First-principles data

[G₀W₀@r2SCAN] BiSbTeSe2 [R3m, rhombohedral], structure from r2SCAN with the rVV10 vdW correction: calculated energy gap = 0.73 eV [measured: BiSbTeSe2 (alloy, R-3m): band gap = 0.16 eV (300 K, onset of infrared transmittance)]